Calculated properties

| Compound | Symmetry | System | observed | Theory | Remark | Result |
|---|---|---|---|---|---|---|
| Si3GeO8 | R-3 | - | - | GGA-PBEsol | - | volumetric mass density 5.127 g/cm³; average nearest-neighbor distance 1.811 Å; lattice parameter along the a axis 6.467 Å; c lattice constant 7.642 Å; average Si-site bond length (6 nearest neighbors) 1.818 Å |
| cubic PtSc | Pm3̄m, no. 221 | in the ScRu lattice | - | GGA-PBEsol | doubtful | near-Fermi-level density of states (DOS, window half-width ≈ 0.2 eV) 0.569 states/eV per atom |
| GeSi2O6 | C222 | +0.5% uniaxial strain along [010] | - | GGA-PBEsol | - | atomic volume 14.7 Å³/atom |
| hexagonal W₂SSe₃ | P6̄m2, no. 187 | - | - | SevenNet-l3i5+D3(BJ) (machine-learned potential) | - | formation energy per atom -0.67 eV atom⁻¹ |
| orthorhombic AlIn₃Sc₂N₆ | Fmmm, no. 69 | ordered Fmmm structure with 50% unlike-atom pairs | - | GGA-PBE | - | formation energy per atom -0.56 eV atom⁻¹ |
| monoclinic Mo₅ZrN₆ | C2/m, no. 12 | - | - | GGA-PBE | doubtful: it includes the strain energy of another functional's geometry | formation energy per atom -0.79 eV atom⁻¹ |
| TiMoSe4 | P-6m2 | -0.75% uniaxial strain along [0001] | - | r²SCAN | doubtful | near-Fermi-level density of states (DOS, window half-width ≈ 0.2 eV) 0.180 states/eV per atom |
| A-type scandia | - | - | Sc2O3 (Ia-3): band gap 5.7 eV | GGA-PBE | - | calculated band gap 3.45 eV |
| rhombohedral NbTaLi₂O₆ | R3, no. 146 | - | - | HSE06@PBE | - | calculated direct band gap 6.065 eV |
| β-copper(II) pyrophosphate | - | (100) plane strained biaxially by +1% | - | revTPSS | not the ground state | total magnetic moment per atom 0.18 μB per atom |
| tetragonal InBP₂ | P4̄m2, no. 115 | - | - | revTPSS | - | atomic volume 17.8 Å³/atom |
| orthorhombic Sn₃SiO₈ | Immm, no. 71 | (001) plane strained biaxially by +1.5% | - | GGA-PBE | - | electron effective mass m* 0.15 m0 |
| MnCoSn2 | Fm-3m | - | - | LAK | not the ground state | near-Fermi-level density of states (DOS, window half-width ≈ 0.2 eV) 1.035 states/eV per atom; average Fermi velocity 2.678 10⁵ m/s; spin polarization near the Fermi level -57.40 %; highest spin moment of any atom 3.520 μB |
| orthorhombic Ti₂N₂S | Cmc2₁, no. 36 | - | - | GGA-PBEsol | - | electron effective mass m* 0.96 m0 |
| monoclinic yttrium niobate | P2₁, no. 4 | - | YNbO4 (monoclinic fergusonite, C2/c): band gap 4.56 eV (powder, 300 K, diffuse reflectance) | HSE03 | - | calculated band gap 3.84 eV |
| monoclinic Pb₂SSe | P2/m, no. 10 | - | - | PET-MAD-S 1.6 (machine-learned potential) | - | atomic volume 28.1 Å³/atom |
| tetragonal CoFeBaAs₂ | I4̄m2, no. 119 | (100) plane strained biaxially by +2.4% | - | MACE-MPA-0 (machine-learned potential) | - | atomic volume 20.3 Å³/atom |
| trigonal GaInSe₂ | P3m1, no. 156 | +1.5% (0001) biaxial strain, out-of-plane dimension fixed | - | r2SCAN+D3(BJ) | - | average nearest-neighbor distance 2.561 Å; d_min(Se–first shell) 2.514 Å; longest Se–neighbour distance in the first coordination sphere 2.627 Å |
| trigonal Co₇MgO₈ | P3m1, no. 156 | - | - | SevenNet-0 (machine-learned potential) | not the ground state | lowest optical phonon frequency at Γ (imaginary shown as negative) 33.19 cm⁻¹ |
| tetragonal IrGa₂ | P4/mmm, no. 123 | - | - | WC | - | near-Fermi-level density of states (DOS, window half-width ≈ 0.2 eV) 0.450 states/eV per atom |
| tetragonal Zn₃CdO₄ | P4̄m2, no. 115 | - | - | MACE-MPA-0 (machine-learned potential) | - | lowest optical phonon frequency at Γ (imaginary shown as negative) 66.23 cm⁻¹ |
| TiMo | Cmmm | +1% uniaxial strain along [001] | - | LDA | - | atomic volume 15.0 Å³/atom |
| columbite-type magnesium niobate | - | sheared by +1.5% between the [100] and [010] axes | - | GGA-PBEsol | - | harmonic average of the effective mass of holes over crystal directions 2.086 m0; strain energy per atom 0.548 meV atom⁻¹; shear stress τ 1.036 GPa |
| cubic cadmium(II) fluoride | - | -3.6% (001) biaxial strain, out-of-plane dimension fixed | unstrained CdF2 (Fm-3m): smallest direct gap 8.4 eV | GW (G0W0 from PBE) | - | calculated direct band gap 6.518 eV |